Computed values

Compound, Space group, System, Theory, Result, lab value
Co4Al3Ge, P4/mmm, (001) plane strained biaxially by -3%, GGA-PBEsol, relative change in the (001) interplanar spacing 4.178 %, -
MnFeIr2, I-4m2, -, PET-OMat-S (machine-learned potential), elastic stiffness c44 220.4 GPa; Voigt-Reuss-Hill Poisson ratio ν_VRH 0.225; isotropic aggregate V_P 5.634 km/s; transverse acoustic velocity v_T in polycrystalline form 3.356 km/s; θ_D from the mean sound velocity 475.4 K, -
SiGe, R3, at 2.5 GPa, GGA-PBEsol, mean density of states in a window of roughly ±0.2 eV centred on E_F 0.195 states/eV per atom, -
CaIn4Zn2, I4/mmm, -, r²SCAN, ρ_calc 6.351 g/cm³; mean nearest-neighbor separation 2.835 angstrom; lattice constant a 8.078 angstrom; c 5.050 angstrom; mean distance between the indium site and the 11 closest atoms 3.171 angstrom, -
La2SbSe, C2/m, -, r²SCAN, lattice constant a 7.789 angstrom; b lattice parameter 4.498 angstrom; c 7.722 angstrom; ρ_calc 6.238 g/cm³; mean nearest-neighbor separation 3.150 angstrom; average distance d_avg from La to the 6 nearest atoms 3.170 angstrom, -
ZnGeN2, R-3m, -, r²SCAN, calculated direct band gap 1.579 eV, "ZnGeN2 (Pna21): band gap 3.2 eV (powder, diffuse reflectance at room temperature)"
Zr2TiCo6Sn3, Immm, -, rVV10, mean density of states in a window of roughly ±0.4 eV centred on E_F 0.420 states/eV per atom; spin polarization near E_F 21.01 %; highest spin moment of any atom 1.066 Bohr magnetons, -
NaSc2BiO6, R3, at 8 GPa, optPBE-vdW, mean atomic volume 12.4 Å³ per atom, -
Al3NAs2, I-4m2, (001) plane strained biaxially by +1.5%, HSE, calculated band gap 1.21 eV, -
Sr2Ga2Al2TeS7, Cm, "+2.4% uniaxial strain along [100], other dimensions held", r²SCAN, lowest Γ-point phonon frequency excluding acoustic modes (imaginary reported as negative) 46.04 cm-1; direction-averaged optical dielectric constant 4.650; long-wavelength refractive index n_∞ averaged over polarisation directions 2.156, -
Rb2ZnSiTe4, I-42m, -, PBE0, mean atomic volume 34.6 Å³ per atom, -
Hf6Al3CN2, C2/m, -, rev-vdW-DF2, calculated band gap 0.00 eV, -
NaLaOsH6, F-43m, -, PET-MAD-S 1.6 (machine-learned potential), E_f -0.56 eV/atom, -
RbCu3SSe, P3m1, -, DD-PBE0, calculated direct band gap 3.319 eV, -
LuScB2O6, R-3, uniaxial strain ∥ [0001]: +0.5%, GGA-PBEsol, lowest Γ-point phonon frequency excluding acoustic modes (imaginary reported as negative) 122.0 cm-1, -
ZnLaSn, I4/mmm, -, GGA-PBEsol, shear modulus (VRH average) 32.90 GPa; Young's modulus E in the Hill approximation 83.83 GPa; elastic stiffness c11 106.0 GPa; elastic stiffness c12 56.73 GPa; elastic stiffness c13 26.80 GPa; elastic stiffness c33 124.4 GPa, -
Hf3GeO8, Pmmm, -, MS1, mean atomic volume 11.8 Å³ per atom, -
ordered W0.4Mo0.6, I4/mmm, -, GGA-PBEsol, ρλ figure of merit for c-axis transport 6.961 10⁻¹⁶ Ω m², -
γ-indium monoselenide, -, (0001) plane strained biaxially by -2%, BEEF-vdW, energy relative to the unstrained structure 5.677 meV atom⁻¹; mean in-plane stress (negative in compression) -1.420 GPa, -
Al5N4P, I-4m2, -, LDA, mean density of states in a window of roughly ±0.2 eV centred on E_F 0.087 states/eV per atom, -
Hf2MnNi, Immm, -, PBEsol+DMFT, largest local d moment surviving at long times in the paramagnet 0.238 Bohr magnetons; maximum instantaneous local moment of a d shell 1.835 Bohr magnetons; quasiparticle mass enhancement 1.273, -
Ta2NbSn3Se6, P-62m, -, HSE12s, mean atomic volume 23.4 Å³ per atom, -
Ga5BSb6, Pmm2, -, GGA-PBEsol, lowest Γ-point phonon frequency excluding acoustic modes (imaginary reported as negative) 42.55 cm-1, -
Zn2SnGeP4, I-4, +1.2% shear strain between [100] and [001], r²SCAN, calculated direct band gap 1.500 eV, -